With PBEsol+D3(BJ), we obtain for wurtzite MgSe ((0001) plane strained biaxially by +2%) a mean atomic volume of 25.7 Å3/atom. With MACE-MPA-0 (machine-learned potential), we obtain for CuInMgTe3 (Cm) a mean atomic volume of 32.4 Å3/atom. Calculations on Ag2GaLuSe2Te2 (C2) with r²SCAN+D3(BJ)-ATM yield a mean atomic volume of 29.6 Å3/atom. With DFT-r2SCAN, we obtain for hexagonal Si2W (P6_222) a mean atomic volume of 13.4 Å3/atom. In the lab, Si2W (I4/mmm) shows a volume of 13.48 Å³/atom (diffraction). Calculations on BiNa2O6Ta (R3) with DFT-r2SCAN yield a mean atomic volume of 12.4 Å3/atom. Calculations on ordered AlP0.5As0.5 (Pmc2_1) (+1.5% uniaxial strain parallel to [100]) with mBEEF yield a mean atomic volume of 21.7 Å3/atom. With DFT-r2SCAN, we obtain for HfIn3Ti6V2 (Cmmm) a mean atomic volume of 17.9 Å3/atom. With HISS, we obtain for C3MoNbW (Amm2) a mean atomic volume of 10.5 Å3/atom.